Q: What does SevenNet-0 (machine-learned potential) give for ordered ZrSn$_{0.5}$Si$_{0.5}$O$_4$ in I$\bar{4}$m2 (remark: without LO-TO splitting)?
A: The top zone-centre optical mode is 901 cm^-1.

In the lab, bulk CuInTe2 (I-42d) shows a band gap of 0.96 eV.
Q: What does PBEsol+D3 give for a (110) slab of chalcopyrite CuInTe$_2$ (8.9-Å-thick slab)?
A: The calculated bandgap is 0.8 eV.

Q: What does DFT-r2SCAN give for a neutral missing potassium atom (V$_\text{K}$) (6-fold site) in K$_5$Te$_3$ in I4/m (32-site supercell, μ_K at the K-rich limit) (remark: doubtful: it includes the strain energy of another functional's geometry)?
A: The defect formation energy is 2.0 eV.

Task: estimate the rev-vdW-DF2 result for a (11$\bar{2}$0) slab of Cd$_2$ZnTe$_3$ in P3m1 (4.6-Å-thick slab) (remark: doubtful: it includes the strain energy of another functional's geometry).
Answer: specific surface energy 0.3 J/m^2

Task: estimate the DFT-r2SCAN result for ordered Ge$_{0.25}$Si$_{0.75}$ in C2/m.
Answer: V/N 21 Å^3/atom

Q: What does DFT-PBE give for the (11-20) surface of GdEuO2 in R3m (7.7 Å film)?
A: The specific surface energy is 0.5 J/m^2.

When undoped CdTe (zinc blende, F-43m) is measured, the band gap is 1.5 eV.
Task: estimate the HSE06@PBE result for a neutral missing tellurium atom (V$_\text{Te}$) in CdTe (simulation box of 32 atoms).
Answer: calculated widest gap in the density of states around E$_F$ 1.805 eV and calculated energy gap between occupied and unoccupied states 1.805 eV

Task: estimate the DFT-PBE result for a neutral missing aluminum atom (V$_\text{Al}$) (site 2 of 2) in ordered In$_{0.5}$AlGa$_{0.5}$O$_3$ in R3 (supercell size: 40 atoms, reference: pure elements).
Answer: defect formation energy 11.5 eV

Task: estimate the r2SCAN+rVV10 result for ordered InP$_{0.75}$As$_{0.25}$ in Amm2.
Answer: calculated widest gap in the density of states around E$_F$ 0.780 eV and calculated energy gap between occupied and unoccupied states 0.780 eV

Q: What does revPBE+D3(BJ) give for a (100) slab of HInO$_2$ in Pmn2$_1$ (11.7-Å-thick slab)?
A: The E$_{vac}$ − E$_{CBM}$ is 4.6 eV.

Q: What does DFT-r2SCAN give for Sb$_4$Se$_3$SI$_4$ in Pm (remark: doubtful: it includes the strain energy of another functional's geometry)?
A: The E$_f$ is -0.4 eV per atom.

Task: estimate the r2SCAN+rVV10 result for a (001) slab of LaMnSi$_2$ in Cmcm (4.0-Å-thick slab).
Answer: workfunction 3.5 eV

Task: estimate the DFT-PBEsol result for Hf$_2$N$_2$O in Cm.
Answer: a 13.46 angstrom, b lattice parameter 3.241 angstrom, c 8.112 angstrom, ρ 11.46 g/cm3, mean nearest-neighbour (NN) spacing 2.098 angstrom and lattice angle β of the conventional cell 99.97 degrees

Q: What does rigid-ion Morse (force field) give for MgZnSnO4 in Imma?
A: The G$_{Hill}$ is 49.49 GPa and the Young's modulus (Voigt–Reuss–Hill average) is 134.0 GPa.

Task: estimate the DFT-PBEsol result for substitutional silver on the iridium site (Ag$_\text{Ir}$) in IrPt$_7$ in Cmmm (sublattice concentration 1/4).
Answer: density of states within about 0.4 eV of the Fermi energy 1.414 states/eV per atom

Task: estimate the rVV10 result for a neutral antimony-on-tellurium antisite defect (Sb$_\text{Te}$) (next to 3 Ga) in Ge$_2$SbGaTe$_5$ in P3m1 (simulation box of 36 atoms).
Answer: average outward relaxation of the first-neighbor shell around the defect 0.149 angstrom and greatest distance moved by any host atom 0.396 angstrom